Task: estimate the r2SCAN result for Tl2Au2SiS4 in Ibam.
Answer: volume 25 Å³ per atom

Q: What does r2SCAN give for 1T-titanium(IV) selenide in P-3m1, trigonal?
A: The volume is 23 Å³ per atom.
Experimentally, TiSe2 (P-3m1) has a volume of 21.80 Å³/atom (diffraction).

Q: What does r2SCAN+rVV10 give for PtPb3Bi in P42/mnm?
A: The volume is 27 Å³ per atom.

Task: estimate the PBEsol result for Li2V8Au3H7 in I4mm, tetragonal.
Answer: volume 10 Å³ per atom